NaFe₄Pt₂ (space group No. 136) / r2SCAN / calculated density: 9.60 g/cm^3 / ΔE vs. competing phases: 175 meV/atom / cohesive energy: 4.49 eV per atom / electronic DOS g(E_F): 0.47 per eV per atom
rhombohedral perovskite LaGaO₃ / HSE06 / cell volume per atom: 11.8 Å3/atom; vs measured: volume = 11.91 Å³/atom (diffraction)
NiPtGeSi (space group No. 31) / r2SCAN / bulk modulus K: 164 GPa
PrPdSb (space group No. 194) / r2SCAN / bulk modulus K: 89 GPa
Rh2CuTe (space group Fm-3m) / r2SCAN+rVV10 (remark: the magnetic order is undecided) / maximum local magnetic moment: 0.37 Bohr magnetons / saturation magnetization: 0.16 T / abs((N_↑ − N_↓)/(N_↑ + N_↓)) at E_F: 36 % / energy of the lowest non-ferromagnetic order relative to the ferromagnetic state: 3 meV per magnetic atom
Hf₄ZnBi₂ (space group No. 139) / r2SCAN+rVV10 / net magnetic moment μ: 0.00 μ_B/atom
Zr₂Mo₃C₅ (101̄1) surface (space group No. 187) / r2SCAN / specific surface energy: 2.79 J/m2
CsSc₃Hf₂N₆ (space group No. 164) / r2SCAN / bulk modulus K: 167 GPa
BiCuBr₄ (211) surface (space group No. 88) / r2SCAN / specific surface energy: 0.07 J/m2
RbInAs (space group P21/c) / r2SCAN+rVV10 / E_form: -0.48 eV per atom
LiAl7As6S2 (space group Pbam) / r2SCAN+rVV10 / cell volume per atom: 22.1 Å3/atom
ordered In₀.₅Ga₁.₅O₃ (010) surface (space group No. 8) / r2SCAN+rVV10 / electron affinity at the semilocal level: 5.02 eV / ionisation energy I at the semilocal level: 7.35 eV
ordered Hf₂.₅Zr₀.₅S₄ (space group No. 8) / r2SCAN / bulk modulus K: 102 GPa
Co3AlSi5 (space group C2/c), (11-1) surface, no spin / r2SCAN / specific surface energy: 1.94 J/m2
CsScC₆Te₂ (space group No. 11) / r2SCAN+rVV10 / bulk modulus K: 50 GPa
K₂PaF₇ (space group No. 15) / r2SCAN+rVV10 / bulk modulus K: 46 GPa
BaRu₂Si₂ (111) surface (space group No. 70), slab: large / RPBE / RPBE adsorption energy of H: -0.78 eV / RPBE adsorption energy of N: -0.16 eV / difference in energy of adsorption (H minus N) at the GGA-RPBE level: -0.62 eV
LaScS₃ (space group No. 62) / r2SCAN / net magnetic moment μ: 0.00 μ_B/atom
In2Ga3AlAs6 (space group P21) / r2SCAN+rVV10 / shear elastic modulus: 39 GPa / E-modulus: 99 GPa
Mg₂AlGe₂P₅ (space group No. 4) / r2SCAN / calculated density: 2.86 g/cm^3 / ΔE vs. competing phases: 12 meV/atom / cohesive energy: 3.63 eV per atom
LaZr3C2N2 (space group R-3m), (01-18) surface / r2SCAN (remark: on (01−18), nearest to La and N) / DFT-r2SCAN energy of side-by-side NH₃ dissociation products: -1.45 eV
MgCo₂S₄ (space group No. 227) / an optimally tuned hybrid (PBE-based) / calculated difference between the minimum direct gap and the fundamental gap with the optimally tuned hybrid functional: 0.53 eV / SR exact-exchange weight from optimal tuning: 18.5 % / mean-square spread of the Wannier orbital chosen for optimal tuning: 2.18 Å²
Hf₂₁TlGeC₁₄Sb₁₃ (space group No. 146) / r2SCAN / shear elastic modulus: 30 GPa / E-modulus: 73 GPa
ScMoAl (space group No. 62) / r2SCAN / shear elastic modulus: 62 GPa / E-modulus: 157 GPa